DFT results

formula; space group; case; theory; formation energy from the elements [eV/atom]; experimental value
MgAuAl; P-62m; -; r2SCAN; -0.48; -
Y3SbSe6; C2/m; -; r²SCAN+rVV10; -1.66; -
CrRuF7; P-1; -; r²SCAN+U; -2.38; -
HoCuSb2; P4/nmm; -; r2SCAN; -0.67; -
Mo2SiS6; Aem2; -; r²SCAN+rVV10; -0.88; -
CeTa4B5; Cmcm; -; PBE; -0.72; -
TlI3 (thallium(I) triiodide); Pnma; -; r²SCAN+rVV10; -0.38; -
La2HfTiO6; P21/c; -; r2SCAN; -3.53; -
K3ScBi2; Ibam; -; r²SCAN+rVV10; -0.65; -
half-Heusler yttrium platinum bismuth; -; -; PBE; -1.04; -
LaAu2ZnSi; I4mm; -; r2SCAN; -0.66; -
linnaeite (cobalt(II,III) sulfide); -; -; PBE; -0.45; formation enthalpy -359.2 kJ/mol (298 K)
KAgFe2O4; P-3m1; -; r²SCAN+U; -1.42; -
Co3H; P-3m1; -; r2SCAN; 0.06; -
Rb2CoF4; I4/mmm; -; r²SCAN+U; -2.76; -
HfZrZn6; Fm-3m; -; r2SCAN; -0.25; -
KBrF4 (potassium tetrafluorobromate(III)); I4/mcm; -; PBE0; -1.64; formation enthalpy -967.4 kJ/mol (quoted from Shagalov's 2010 dissertation)
Tl4InAs3; P1; no spin; r²SCAN+rVV10; -0.05; -
YPt4Zn8; I4/mmm; -; PBE; -0.52; -
TaVMoOs; P4/nmm; -; r2SCAN; -0.37; -
AgNiF6; P-1; -; r²SCAN+U; -1.49; -
Pr2MgGe2; P4/mbm; -; r2SCAN; -0.85; -
PbMn2ThO6; Pmc21; -; r²SCAN+rVV10; -2.56; -
CrNiSb2; P-3m1; -; r2SCAN; -0.16; -
Ba2BeB6O12; I-42m; -; r2SCAN; -2.70; -
YMnI; P-3m1; -; r²SCAN+rVV10; -0.77; -
KTlO2; R-3m; -; r²SCAN+rVV10; -1.25; -
CrB2O3F2; C2/m; -; r²SCAN+rVV10; -2.61; -
trigonal K3ErV2O8; -; -; r²SCAN+rVV10; -2.85; -
CaLaAl4; F-43m; -; r2SCAN; -0.43; -
Ca2N3; R-3m; -; PBE; -0.57; -
Li3LaO; P4/nmm; -; r2SCAN; -1.21; -